With rMS-RPBEl, we obtain for monoclinic Si (C2/m) ((010) plane strained biaxially by +3.6%) a hole effective mass (harmonic mean over directions) of 0.300 mₑ. As measured, unstrained Si (phase not stated) has a hole mass of 0.16 m_e (lowest hole mass).
Calculations on Re3S4Se2 (P3m1) with r²SCAN-L (remark: doubtful: it includes the strain energy of another functional's geometry) yield a ΔH_f of -0.27 eV per atom.
With DFT (PBEsol), we obtain for triclinic KGaBr₆ (P1) (ε = -3% along [001], all other strain components zero) (remark: doubtful) a CBM effective mass of 1.92 mₑ.
With DFT (r2SCAN), we obtain for wurtzite ZnTe (P63mc) (+3% biaxial strain in the (11-20) plane) a V/N of 29.8 A^3/atom. Measurements on unstrained ZnTe (P63mc) find a volume of 27.59 Å³/atom (diffraction).
With HSEsol, we obtain for orthorhombic In₂B₂NAs₃ (Amm2) (at 9 GPa) a DOS within ~0.2 eV of E_F of 0.239 states/eV per atom.
With DFT (PBEsol), we obtain for CoRu2Ni2 (I4mm) a V/N of 11.6 A^3/atom.
With AM05, we obtain for HfRu2Cu (P4/mmm) (at 8 GPa) a DOS within ~0.2 eV of E_F of 1.120 states/eV per atom and a Fermi velocity averaged over the Fermi surface of 3.365 10⁵ m/s.
With DFT (PBEsol), we obtain for trigonal CoNiIn₂ (P3m1) a computed band-gap energy of 0.00 eV.
With DFT-LDA, we obtain for tetragonal Hf₃NbO₈ (P-4m2) a DOS within ~0.4 eV of E_F of 0.297 states/eV per atom.
With DFT-LDA, we obtain for Cu4Cd2SiGeS8 (Amm2) a computed band-gap energy of 0.75 eV.
With DFT (PBEsol), we obtain for tetragonal CaAu₂Sn₇ (I4/mmm) a DOS within ~0.2 eV of E_F of 0.492 states/eV per atom.
Calculations on monoclinic C₁₈H₁₄N₂O₂S₂ (P2₁/c) with SevenNet-0+D3(BJ) (machine-learned potential) yield a Hill-averaged shear modulus G_H of 6.20 GPa, a Young's modulus (Voigt–Reuss–Hill average) of 16.65 GPa and a Poisson's ratio (Voigt–Reuss–Hill average) of 0.343.
Calculations on tetragonal NaHSe (P4mm) with r²SCAN+D3(BJ) yield a V/N of 24.4 A^3/atom.
Calculations on triclinic C₁₄H₁₂O₈S₄ (P-1) (ε_[001] = -1%, uniaxial) with r²SCAN+D4 yield a V/N of 11.1 A^3/atom. When unstrained C14H12O8S4 (P-1) is measured, the volume is 11.43 Å³/atom (100 K, diffraction).
With WC, we obtain for orthorhombic Fe₈Au (Immm) (non-spin-polarized) (remark: doubtful: it includes the strain energy of another functional's geometry) an energy relative to the ferromagnetically initialized state of 76.96 meV per Fe atom.
With hybrid DFT (HSE06), we obtain for In2ZrCl6 (P-3m1) (on the lattice of In2TiCl6) a computed band-gap energy of 3.37 eV.
With rev-vdW-DF2, we obtain for orthorhombic PdNO₂F₆ (Cmmm) a computed band-gap energy of 0.00 eV.
With hybrid DFT (HSE06), we obtain for Ga2Al2As3Sb (P3m1) (remark: without LO-TO splitting) a maximum zone-center phonon frequency (no LO-TO splitting) of 367 cm^-1.
With MVS, we obtain for tetragonal Ni₂Ag₃ (I4/mmm) a magnetic moment per atom of 0.26 μB per atom.
Calculations on tetragonal CaSnS₂ (P4/mmm) with DFT (r2SCAN) yield a V/N of 23.9 A^3/atom.
Calculations on hexagonal RbPbAs (P6₃mc) with DFT (r2SCAN) yield a ΔH_f of -0.47 eV per atom.
With DFT (PBEsol), we obtain for tetragonal Y₃Ru₂Pb (P4/mmm) (remark: without LO-TO splitting) a maximum zone-center phonon frequency (no LO-TO splitting) of 210 cm^-1.
Calculations on orthorhombic SrIrIn (Pnma) with DFT-LDA yield a ΔH_f of -0.40 eV per atom.
Calculations on HfZrTi6Ge4 (Amm2) with DFT (r2SCAN) yield a ΔH_f of -0.69 eV per atom.
With Stillinger-Weber (force field), we obtain for trigonal Cd₂ZnSe₃ (P3m1) (in the Cd₂ZnS₃ lattice) a bulk modulus B of 84 GPa.
Calculations on monoclinic HfGa₂F₈ (C2/m) with DFT (r2SCAN) yield a ΔH_f of -3.23 eV per atom.
Calculations on NaCrTe2 (P-3m1) with DFT (r2SCAN) yield a single-crystal elastic constant C33 of 58.81 GPa, a single-crystal elastic constant C44 of 21.25 GPa, a largest local spin magnetic moment μ_spin of 3.336 μB, a Poisson's ratio (Voigt–Reuss–Hill average) of 0.238, a longitudinal wave speed c_L in a polycrystal of 3.721 km s⁻¹ and an isotropic aggregate V_S of 2.180 km s⁻¹.
With r²SCAN50, we obtain for tetragonal ZrSnO₄ (P-42₁m) (remark: doubtful: it includes the strain energy of another functional's geometry) an energy difference ΔE with respect to the I41md ordered configuration of -0.924 meV/atom.
With rVV10, we obtain for trigonal TiSn₂NbSe₈ (P3m1) (in the TiSn₂NbS₈ lattice) a DOS within ~0.4 eV of E_F of 0.354 states/eV per atom, a Hill-averaged shear modulus G_H of 33.46 GPa, a Young's modulus (Voigt–Reuss–Hill average) of 87.75 GPa, a single-crystal elastic constant C11 of 152.0 GPa, a single-crystal elastic constant C12 of 52.84 GPa and a single-crystal elastic constant C13 of 47.99 GPa.
With DFT (PBEsol), we obtain for monoclinic ordered Ga₀.₈Al₀.₂Sb (Cm) (remark: doubtful: it relaxed to a cell whose proportions differ from the given one's by over 8%) a lowest Γ-point phonon frequency excluding acoustic modes (imaginary reported as negative) of 32.93 cm^-1.
Calculations on Mn3Fe3Pt2Ni2 (P4mm) with HSE03 yield a computed band-gap energy of 0.00 eV.
With GLLB-SC, we obtain for tetragonal CdSiN₂ (I-42d) ((001) plane strained biaxially by +1.2%) a computed band-gap energy of 3.02 eV.